In3AlAs4 [P3m1] was studied in mTASK, where its computed band gap equals 1.23 eV.

Experiment gives ScVO4 (I41/amd) an optical gap of 3.49 eV (77 K, lowest band of the luminescence excitation spectrum). Within LDA (VWN), scheelite ScVO4 is found to have a computed band gap of 2.37 eV.

Within rSCAN, KHf2N3 [P-3m1, no. 164] is found to have a computed band gap of 2.15 eV.

Within HSE, Na2In3Br2Cl3 [Cm, no. 8] is found to have a computed band gap of 2.84 eV.

Within HSE, AlB2 [P6/mmm] (-1.2% uniaxial strain along [11-20]) is found to have a computed band gap of 0.00 eV.

MgZn3SeTe3 [R3m] was studied in GW (G₀W₀@HSE06), where its computed band gap equals 2.80 eV.

ZnScGaSe3Te [P1, no. 1] was studied in HSE, where its computed band gap equals 2.51 eV.

Within HSE, Ta2Nb2Pt [Cm, no. 8] (+3.6% strain applied along the [010] axis) is found to have a computed band gap of 0.00 eV.

BaPtGa3 [I4mm, no. 107] was studied in HSE, where its computed band gap equals 0.00 eV.

Au2In3 [P-3m1, no. 164] was studied in r²SCAN, where its computed band gap equals 0.00 eV.

Within HSE, ordered LiCl0.75Br0.25 [Pm-3m, no. 221] (+2.4% biaxial strain in (001), no Poisson relaxation) is found to have a computed band gap of 7.01 eV.

Th2NAsO [P3m1, no. 156] ((0001) biaxial strain, ε = +0.5%) was studied in PBEsol+SOC, where its computed band gap equals 0.74 eV.

Within GGA-PBEsol, ordered SnS0.2Te0.8 [C2/m, no. 12] is found to have a computed band gap of 0.00 eV.

Ga4Al2P3As3 [P-4m2, no. 115] was studied in HSE, where its computed band gap equals 1.92 eV.

LiSnBr3 [P21/m] (+3.38% shear strain between [100] and [010]) was studied in HSE12s, where its computed band gap equals 3.27 eV.

Within r²SCAN+D4+SOC, CdZn2S2Se [Cmc21, no. 36] is found to have a computed band gap of 1.98 eV.

Experimentally, unstrained ZnSe0.5Te0.5 (alloy, F-43m) has a band gap of 2.12 eV. ordered ZnSe0.5Te0.5 [R3m, no. 160] ((0001) biaxial strain, ε = +1%) was studied in TASK, where its computed band gap equals 1.88 eV.

Within SCAN0, ZnAl2O4 spinel [Fd-3m, no. 227] ((110) biaxial strain, ε = -1%) is found to have a computed band gap of 7.18 eV.

As measured, LaSF (P4/nmm) has an optical gap of 2.8 eV (at an unstated temperature). Within HSE, LaSF [R-3m] is found to have a computed band gap of 3.79 eV.

IrPt2Al2 [P-3m1, no. 164] (pressure: 10 GPa) was studied in GGA-PBEsol, where its computed band gap equals 0.00 eV.

Within GGA-PBEsol, Ca2YS3 [P-3m1, no. 164] (+3% strain applied along the [0001] axis) is found to have a computed band gap of 0.00 eV.

In the lab, AuSn (B8_1, P63/mmc) shows a band gap of 0 eV (a metal, no gap). AuSn [P2/m] was studied in HSE, where its computed band gap equals 0.00 eV.

Within r²SCAN, HfTaWMo [Pm] (on the lattice of TiTaWMo) is found to have a computed band gap of 0.00 eV.

ordered Sc0.5Al0.5N [C2/m, no. 12] was studied in r²SCAN, where its computed band gap equals 1.17 eV.

Within revPBE0+SOC, Sn2PtS6 [C2/m, no. 12] is found to have a computed band gap of 2.32 eV.

LaMgPtGe2 [I-4m2] (on the lattice of SrMgPtGe2) was studied in HSE, where its computed band gap equals 0.00 eV.

In2GaAs2Sb [P3m1, no. 156] (+1.6% axial strain along [0001] at fixed cross-section) was studied in HSE, where its computed band gap equals 0.00 eV.

Within GGA-PBEsol, TiGeO4 [I-4m2] (-1% biaxial strain in the (001) plane) is found to have a computed band gap of 2.54 eV.

When unstrained Sr2Sb2O2S3 (P21/c) is measured, the band gap is 2.44 eV (powder, diffuse reflectance). Within PBEsol+D3, Sr2Sb2O2S3 [C2/m, no. 12] (+2.4% biaxial strain in (001), no Poisson relaxation) is found to have a computed band gap of 0.87 eV.

Within r²SCAN, PdFeOTe [P4/nmm, no. 129] (pressure: 3 GPa) is found to have a computed band gap of 0.00 eV.

Ta4ZrNbW2Co4 [Amm2, no. 38] was studied in r²SCAN+SOC, where its computed band gap equals 0.00 eV.

When PbO2 (β, P42/mnm) is measured, the optical gap is 1.7 eV. Within HSE, PbO2 [C2/m] is found to have a computed band gap of 0.92 eV.